Computed values

| Crystal | Symmetry | System | Functional | Result | observed |
|---|---|---|---|---|---|
| K₃Sc₄NbO₁₀ | P1 | - | r2SCAN+rVV10 | V/N 15 Å3/atom | - |
| Cr₃Te₄ | C2/m | - | DFT-PBE | V/N 25 Å3/atom | - |
| LaBeSi | P6̄m2 | - | DFT-PBE | E_form -0.5 eV atom⁻¹ | - |
| Cs₆RbS₃ | R3̄ | - | DFT-PBE | crystal density 3.27 g/cc; formation energy ΔEcp relative to the most competing phases 31 meV/atom; cohesive energy of the solid 2.32 eV atom⁻¹ | - |
| LaNiBi₂ | P4/nmm | - | DFT-r2SCAN | V/N 26 Å3/atom | - |
| PuOI | P4/nmm | - | r2SCAN+rVV10 | crystal density 8.65 g/cc; formation energy ΔEcp relative to the most competing phases -162 meV/atom; cohesive energy of the solid 5.38 eV atom⁻¹ | density = 8.46 g/cm³ (tetragonal, PbFCl type) |
| LiLuO₂ | I4₁/amd | compare: structure | RPBE | V0 (RPBE) 12.60 Å3/atom; RPBE formation energy -2.760 eV atom⁻¹ | - |
| CsCuSe4 | P21 | - | DFT-r2SCAN | crystal density 4.54 g/cc; cohesive energy of the solid 2.96 eV atom⁻¹ | - |
| K₂AgTaSe₄ | Fddd | - | HSEsol | E_form -1.0 eV atom⁻¹ | - |
| GeSiTe₃ | F4̄3m | - | DFT-PBE | V/N 56 Å3/atom | - |
| full-Heusler ScCo₂Sn | - | - | DFT-r2SCAN | crystal density 7.78 g/cc; formation energy ΔEcp relative to the most competing phases -27 meV/atom; cohesive energy of the solid 4.55 eV atom⁻¹; total density of states (TDOS) at EF 0.26 per eV per atom | - |
| Na₂MoPdAs₂ | Pccm | - | DFT-r2SCAN | E_form -0.5 eV atom⁻¹ | - |
| Zr₃Ni₃Sb₄ | I4̄3d | - | DFT-r2SCAN | crystal density 8.28 g/cc; formation energy ΔEcp relative to the most competing phases 16 meV/atom; cohesive energy of the solid 4.84 eV atom⁻¹ | - |
| hafnium carbodiimide | C2/c | - | DFT-PBE | net magnetization 0.0 μB per atom | - |
| YNi₂B₂ | C2/c | - | DFT-r2SCAN | shear modulus 74 GPa; modulus of elasticity in tension 194 GPa | - |
| CsW8O24 | P-4m2 | - | DFT-r2SCAN | crystal density 6.09 g/cc; cohesive energy of the solid 6.31 eV atom⁻¹; total density of states (TDOS) at EF 0.247 per eV per atom | - |
| monoclinic chromium(II) sulfide | - | - | r2SCAN+rVV10 | V/N 16 Å3/atom | CrS (P63/mmc): volume = 14.81 Å³/atom (diffraction) |
| sodium hexafluorozirconate | P4₂/mnm | - | DFT-PBE | E_form -3.4 eV atom⁻¹ | - |
| Ca₂Pt₂Al | C2/c | - | DFT-r2SCAN | calculated bandgap energy 0.0 eV | - |
| CsVF₃ | R3̄m | - | r2SCAN+rVV10 | E_form -3.1 eV atom⁻¹ | - |
| IrTaO₄ | Imma | - | DFT-HSE06 | calculated bandgap energy 1.8 eV | - |
| CsRbTc₂Cl₆ | Fm3̄m | - | DFT-r2SCAN | largest local moment 3.60 μB; μ0M 0.00 T; energy change from FM to the most stable non-FM ordering -303 meV per magnetic atom | - |
| IrPSe | Pca2₁ | - | DFT-PBE | crystal density 9.96 g/cc; formation energy ΔEcp relative to the most competing phases -113 meV/atom; cohesive energy of the solid 5.13 eV atom⁻¹ | IrPSe (pyrite type, P213): density = 10.3 g/cm³ (298 K, ordered, X-ray density) |
| ilmenite-type magnesium metagermanate | R3̄ | - | r2SCAN0 | net magnetization 0.0 μB per atom | - |
| Rb5Cu4O9 | Immm | - | DFT-r2SCAN | crystal density 3.82 g/cc; formation energy ΔEcp relative to the most competing phases 82 meV/atom; cohesive energy of the solid 3.55 eV atom⁻¹ | - |
| cubic NH₄MnF₃ | P4̄3m | - | r2SCAN+rVV10 | largest local moment 4.19 μB; μ0M 0.00 T; energy change from FM to the most stable non-FM ordering -50 meV per magnetic atom | - |
| CdGa₄Sb₄Se | R3m | - | r2SCAN+rVV10 | incompressibility 55 GPa | - |
| TiMnH4 | P4/mmm | - | DFT-PBEsol | V/N 6 Å3/atom | - |
| Pb₆C₂₄ClF₁₁ | P1 | - | r2SCAN+rVV10 | shear modulus 49 GPa; modulus of elasticity in tension 122 GPa | - |
| LiOsBr₂F₄ | I4/m | - | DFT-r2SCAN | E_form -1.8 eV atom⁻¹ | - |
| zinc thioaluminate | Fd3̄m | - | DFT-HSE06 | V/N 18 Å3/atom | volume = 17.88 Å³/atom (diffraction) |
| MgCdO₂ | R3̄m | - | r2SCANh | calculated direct band gap 3.37 eV; crystal density 6.32 g/cc; formation energy ΔEcp relative to the most competing phases 61 meV/atom | - |